Calculated properties

Task: estimate the PW91 result for a two-dimensional crystal of Sb<sub>3</sub>In<sub>2</sub>GaSe<sub>6</sub>Te<sub>3</sub> (remark: doubtful).
Answer: ionization potential (IP) 4.85 eV

Q: What does r²SCAN give for SnPbHf2O6 in Amm2?
A: The unit cell dimension a is 8.167 Å, the length of lattice vector b is 5.832 Å, the lattice parameter c is 5.942 Å, the mass per unit volume is 9.139 g/cc, the mean nearest-neighbour distance is 2.072 Å and the minimum first-shell distance around Sn is 2.154 Å.

Q: What does GGA-PBEsol give for fcc La in Fm-3m?
A: The mass per unit volume is 6.910 g/cc, the mean nearest-neighbour distance is 3.614 Å, the unit cell dimension a is 5.111 Å and the mean La-site bond distance (CN = 12) is 3.614 Å.
As measured, it has a density of 6.17 g/cm³ (β, 293 K) and a = 5.304 Å (X-ray powder diffraction).

Q: What does PET-OMat-S (machine-learned potential) give for orthorhombic zinc germanium nitride in Pna2<sub>1</sub>, #33 (-0.5% biaxial strain in the (100) plane)?
A: The total energy per atom referenced to zero strain is 0.636 meV per atom and the average in-plane normal stress (+ tensile, − compressive) is -1.708 GPa.

Q: What does GGA-PBEsol give for Zn<sub>3</sub>HgS<sub>2</sub>Te<sub>2</sub> in P3m1, #156 (-0.5% biaxial strain in the (0001) plane)?
A: The out-of-plane strain ε<sub>⊥</sub> for the (0001) orientation is 0.318 %.

Q: What does GGA-PBE give for copper scandium oxide in R3m, #160 (remark: doubtful: it includes the strain energy of another functional's geometry)?
A: The formation energy is -2.05 eV/atom.

Task: estimate the rev-vdW-DF2 result for Sn<sub>3</sub>GeO<sub>4</sub> in C2/m, #12 (-1.5% uniaxial strain along [001]) (remark: doubtful: the gap is so narrow that the bands may be inverted).
Answer: hole effective mass (harmonic mean over directions) 1.447 m0

Q: What does PET-OMat-S (machine-learned potential) give for GeSi<sub>3</sub>O<sub>8</sub> in P2/m, #10?
A: The mean atomic volume is 8.5 Å^3/atom.

Task: estimate the rev-vdW-DF2 result for MoSSe in P-6m2, #187 (+4.5% shear strain between [1-100] and [0001]).
Answer: mean nearest-neighbour distance 2.473 Å, minimum first-shell distance around Se 2.523 Å and largest Se–ligand distance in the first coordination shell 2.528 Å

Task: estimate the PW91 result for lithium zirconium nitride in P-3m1, #164 (+3% uniaxial strain along [11-20]).
Answer: computed energy band gap 1.77 eV

Task: estimate the revPBE result for hexagonal diamond tin.
Answer: mean atomic volume 38.1 Å^3/atom
Measurements on Sn (I41/amd) find a volume of 27.05 Å³/atom (diffraction).

Task: estimate the GGA-PBEsol result for a two-dimensional crystal of gallium(II) sulfide.
Answer: lowest optical phonon frequency at Γ (imaginary shown as negative) 67.45 1/cm

Task: estimate the GGA-PBE result for Cd4SSeTe2 in P3m1.
Answer: compression modulus 41 GPa

Task: estimate the DFT-LDA result for Ge2ZrHfO6 in P4/mmm (on the lattice of Ge2ZrTiO6).
Answer: computed smallest direct gap 1.639 eV

Task: estimate the GGA-PBE result for 2H delafossite copper gallium oxide (-1.5% biaxial strain in the (0001) plane).
Answer: average electron effective mass 0.44 m0

Task: estimate the GGA-PBE result for Zr2Co2AsSb in R3m (remark: doubtful).
Answer: hole effective mass (harmonic mean over directions) 0.975 m0

Task: estimate the vdW-DF-cx result for indium gallium bismuth bromide (InGaBiBr) in P6<sub>3</sub>mc, #186.
Answer: formation energy -0.28 eV/atom

Task: estimate the GGA-PBE result for Ge<sub>3</sub>Si in P3m1, #156.
Answer: formation energy 0.03 eV/atom

Q: What does r2SCAN+D3(BJ) give for InSbCl<sub>3</sub>I<sub>3</sub> in P3, #143 (remark: doubtful: it includes the strain energy of another functional's geometry)?
A: The formation energy is -0.98 eV/atom.

Task: estimate the EAM (force field) result for intermetallic CoPd in R-3m, #166.
Answer: ΔE (vs. P-6m2 phase) -12.46 meV per atom

Q: What does GGA-PBE give for hafnium zirconium nitride (HfZrN<sub>2</sub>) in P4/mmm, #123 (remark: without LO-TO splitting)?
A: The maximum zone-center phonon frequency (no LO-TO splitting) is 501 1/cm.

Q: What does PBE0@PBE give for perovskite-type rubidium niobate in Amm2, #38?
A: The computed energy band gap is 4.72 eV.

Task: estimate the GGA-PBEsol result for intermetallic GaAl<sub>2</sub> in I4/mmm, #139 (remark: without LO-TO splitting).
Answer: maximum zone-center phonon frequency (no LO-TO splitting) 276 1/cm

Q: What does GGA-PBEsol give for Sn<sub>3</sub>GeO<sub>8</sub> in Immm, #71 (+1% biaxial strain in the (100) plane)?
A: The hole effective mass (harmonic mean over directions) is 1.396 m0, the total energy per atom referenced to zero strain is 1.855 meV per atom and the average in-plane normal stress (+ tensile, − compressive) is 2.876 GPa.